Simulation summary

Crystal & Space group & observed & Method & Remark & Volume [Å³ per atom] \\
\hline
monoclinic Ni₅Pt₃Sn₈ & C2/m & - & PET-OMat-S (machine-learned potential) & - & 18.8 \\
orthorhombic Ba₂Ti₂PN₃ & Imma & - & DFT-r2SCAN & - & 18.2 \\
In2Te5 & C2/m & In2Te5 (C2/c): volume = 35.19 Å³/atom (diffraction) & r2SCAN+D3(BJ) & - & 34.8 \\
rhombohedral CaCoNi₂Ga₄ & R-3m & - & MACE-MPA-0 (machine-learned potential) & - & 15.9 \\
orthorhombic Ta₂NbW₆Al₃ & Immm & - & HISS & doubtful: it relaxed to a cell whose proportions differ from the given one's by over 8% & 16.2 \\
tetragonal Ta₈Rh & I4/mmm & - & DFT-PBEsol & - & 17.1 \\
orthorhombic ordered GaSb₀.₅P₀.₅ & Pmc2₁ & - & PET-OMat-S (machine-learned potential) & - & 25.2 \\
tetragonal TiTaSb & I4/mmm & - & PET-OMat-S (machine-learned potential) & - & 19.7 \\
trigonal SrRhO₆At & P312 & - & DFT-r2SCAN & - & 14.8 \\
monoclinic TiPd & P2₁/m & TiPd (Pm-3m): volume = 16.08 Å³/atom (diffraction) & PET-OMat-S (machine-learned potential) & - & 15.7 \\
monoclinic ordered In₀.₆Al₀.₃Ga₀.₁P₀.₄As₀.₆ & Pm & - & DFT-HSE06 & - & 25.0 \\
monoclinic ordered Hg₀.₂Zn₀.₈S₀.₂Te₀.₅Se₀.₃ & C2 & - & DFT-PBEsol & - & 25.6 \\